Within r2SCAN, monoclinic SnInAg₁₀ (space group C2/m) (-1.5% equibiaxial strain in (001)) (remark: doubtful) is found to have a strain energy per atom of 1.466 meV/atom.
Within PBEsol, trigonal Au₂ScYGe₂ (space group P3m1) is found to have a frequency of the lowest Γ-point optical mode (negative values denote imaginary frequencies) of 70.64 1/cm.
Measurements on InAu3 (Pmmn) find a volume of 17.98 Å³/atom (diffraction). Within r²SCAN-L, cubic InAu₃ (space group Pm3̄m) is found to have a volume per atom of 19.0 A^3/atom.
Within PBEsol, tetragonal Mo₂TiTa₃ (space group P4/mmm) is found to have a bulk modulus B of 204 GPa.
Within LDA, monoclinic Zn₂MgSe₂Te (space group Cm) is found to have a calculated bandgap of 1.21 eV.
tetragonal Al₃PdSr (space group I4mm) was studied in LDA (remark: without LO-TO splitting), where its highest optical phonon frequency at Γ equals 319 1/cm.
orthorhombic Al₃Ti₂ (space group Fdd2) was studied in PET-OMAD-S (machine-learned potential) (remark: without LO-TO splitting), where its highest optical phonon frequency at Γ equals 404 1/cm.
Within BEEF-vdW, Pb3SnS4 (space group R-3m) is found to have a frequency of the lowest Γ-point optical mode (negative values denote imaginary frequencies) of -37.45 1/cm.
Within WC, tetragonal KMg₄SbBi₂ (space group P4/mmm) (+2.4% [001] uniaxial strain) (remark: without LO-TO splitting) is found to have a highest optical phonon frequency at Γ of 261 1/cm.
Within PET-MAD-S 1.6+D3(BJ) (machine-learned potential), trigonal ZrSSe (space group P3m1) (+2% equibiaxial strain in (0001)) is found to have a volume per atom of 24.8 A^3/atom.
Within PET-OMAD-S (machine-learned potential), CaMgCdSb2 (space group Cm) is found to have a volume per atom of 27.7 A^3/atom.
Experimentally, GeS2 (I-42d) has a volume of 22.88 Å³/atom (diffraction). tetragonal GeS₂ (space group I4̄2d) was studied in HSE06, where its volume per atom equals 24.6 A^3/atom.